According to PET-OMat-S (machine-learned potential), Mg6S3SeTe2 (P3m1) has an elastic constant C44 of 11.24 GPa.
According to PET-OMAD-S (machine-learned potential), Cd2HgS2Te (P3m1) has an elastic constant C44 of 11.14 GPa, a Poisson's ratio (Hill average) of 0.378, a longitudinal speed of sound in a polycrystal of 3.358 km/s, a transverse speed of sound in a polycrystal of 1.488 km/s and an elastic Debye temperature of 165.1 K.
According to PET-MAD-S 1.6 (machine-learned potential), GeSn5N8 (I-4) has an elastic constant C44 of 82.37 GPa, a Poisson's ratio (Hill average) of 0.305 and a Vickers hardness (empirical estimate) of 7.614 GPa.
At the MACE-MPA-0 (machine-learned potential) level, Cs2AuPI6 (P4/mmm) shows an elastic constant C44 of 6.27 GPa, a Poisson's ratio (Hill average) of 0.270, a longitudinal speed of sound in a polycrystal of 2.397 km/s, a transverse speed of sound in a polycrystal of 1.345 km/s and an elastic Debye temperature of 130.2 K.
According to EAM (force field), Co5Al2Cu (P3m1) has an elastic constant C44 of 31.28 GPa, a Poisson's ratio (Hill average) of 0.340, a longitudinal speed of sound in a polycrystal of 4.662 km/s, a transverse speed of sound in a polycrystal of 2.294 km/s and an elastic Debye temperature of 332.4 K.
At the PET-OMat-S (machine-learned potential) level, Zr2Ti2VN5 (R3m) shows an elastic constant C44 of 166.2 GPa, a Poisson's ratio (Hill average) of 0.265, a longitudinal speed of sound in a polycrystal of 8.273 km/s, a transverse speed of sound in a polycrystal of 4.681 km/s and an elastic Debye temperature of 708.7 K.
According to GGA-PBEsol, rock-salt tantalum(IV) carbide has an elastic constant C44 of 183.0 GPa, a Poisson's ratio (Hill average) of 0.228, a longitudinal speed of sound in a polycrystal of 6.685 km/s, a transverse speed of sound in a polycrystal of 3.970 km/s and an elastic Debye temperature of 589.7 K. As measured, it has a C44 of 190 GPa (B1, single crystal, neutron data), a Poisson's ratio of 0.24 (face centered cubic) and a Debye temperature of 489 K (calorimetric, computed per mole of metal atoms only, low-temperature specific heat).
According to MACE-MPA-0 (machine-learned potential), In2AlGaSbAs3 (R3m) has an elastic constant C44 of 19.60 GPa.
At the SevenNet-0+D3(BJ) (machine-learned potential) level, ordered WSe1.25Te0.75 (P3m1) shows an elastic constant C44 of 8.76 GPa and a Poisson's ratio (Hill average) of 0.354.
According to GFN1-xTB (tight binding), Ga2AlP3 (I-4m2) has an elastic constant C44 of 48.47 GPa, a Poisson's ratio (Hill average) of 0.269, a Vickers hardness (empirical estimate) of 5.721 GPa, a longitudinal speed of sound in a polycrystal of 6.074 km/s, a transverse speed of sound in a polycrystal of 3.416 km/s and an elastic Debye temperature of 403.2 K.
According to SevenNet-l3i5 (machine-learned potential), Sn3STe2 (P-3m1) (on the lattice of Pb3STe2) has an elastic constant C44 of 21.74 GPa, a Poisson's ratio (Hill average) of 0.265, a longitudinal speed of sound in a polycrystal of 2.984 km/s, a transverse speed of sound in a polycrystal of 1.686 km/s and an elastic Debye temperature of 175.1 K.
At the optB88-vdW level, rock-salt yttrium monosulphide shows an elastic constant C44 of 22.44 GPa, a Poisson's ratio (Hill average) of 0.301, a longitudinal speed of sound in a polycrystal of 5.796 km/s, a transverse speed of sound in a polycrystal of 3.092 km/s and an elastic Debye temperature of 373.1 K. In experiments on it, the C44 is 30 GPa, the Poisson's ratio is 0.284 (single crystal, isotropic average of ultrasonic single-crystal elastic constants), the longitudinal speed of sound is 5.79 km/s (from the elastic constants, on a single crystal), the transverse speed of sound is 3181 m/s (NaCl type, polycrystal) and the Debye temperature is 358 K (single crystal, calorimetric, low-temperature specific heat).
At the MACE-MPA-0 (machine-learned potential) level, BiInAsSb (R3m) shows an elastic constant C44 of 26.62 GPa, a Poisson's ratio (Hill average) of 0.374, a longitudinal speed of sound in a polycrystal of 2.779 km/s, a transverse speed of sound in a polycrystal of 1.245 km/s and an elastic Debye temperature of 137.2 K.
At the SevenNet-l3i5 (machine-learned potential) level, NiAsO3 (R3c) (remark: not the ground state) shows an elastic constant C44 of 30.33 GPa, a highest zone-centre vibration of the computed cell of 613.3 cm⁻¹, a Poisson's ratio (Hill average) of 0.379, a longitudinal speed of sound in a polycrystal of 6.244 km/s, a transverse speed of sound in a polycrystal of 2.758 km/s and an elastic Debye temperature of 415.1 K.
According to GGA-PBEsol, AgPb (Pm-3m) has an elastic constant C44 of 15.32 GPa and a Poisson's ratio (Hill average) of 0.441.
At the MACE-MPA-0 (machine-learned potential) level, wurtzite gallium monoarsenide shows an elastic constant C44 of 25.80 GPa.